We ran DFT-LDA on InGaB2N4 (Amm2) (+3.6% uniaxial strain along [010], other dimensions held) and found that its calculated lowest direct bandgap is 1.700 eV. When Cs4TlF5 (No. 79) is calculated with LMBJ, the calculated lowest direct bandgap is 6.152 eV. When GaAlAs2 (P2/m) (on the lattice of GaAlP2) is calculated with HISS, the calculated lowest direct bandgap is 0.831 eV. We ran HSE on ordered TcAs1.5P2.5 (No. 1) (on the lattice of Mn2As3P5) and found that its calculated lowest direct bandgap is 1.093 eV. When BaZnO2 (Cmcm) is calculated with HSE, the calculated lowest direct bandgap is 3.879 eV. We ran vdW-DF2 on Pb2SnSSe2 (No. 164) (+1% biaxial strain in the (10-10) plane) and found that its calculated lowest direct bandgap is 0.604 eV. When CdAs2 (No. 98) (-3% biaxial strain in the (001) plane) is calculated with PBE0, the calculated lowest direct bandgap is 1.949 eV. We ran HSE on r-BN (No. 160) (at 4.5 GPa) and found that its calculated lowest direct bandgap is 6.168 eV. In the lab, BN (hexagonal (layered), P63/mmc) shows a smallest direct gap of 6.42 eV (film, 300 K, photocurrent excitation spectroscopy). We ran HSE on Ba3Mg2Cu2Bi4 (No. 164) and found that its calculated lowest direct bandgap is 0.448 eV. When CaRuO4 (No. 88) (+0.5% biaxial strain in the (001) plane) is calculated with r2SCAN0, the calculated lowest direct bandgap is 3.422 eV and the maximum atom-resolved spin moment is 1.189 μ_B. We ran HSE on BaTeI (No. 71) and found that its calculated lowest direct bandgap is 1.927 eV. We ran SCAN+rVV10 on SbS2 (No. 12) (-0.5% biaxial strain in the (001) plane) and found that its calculated lowest direct bandgap is 0.900 eV.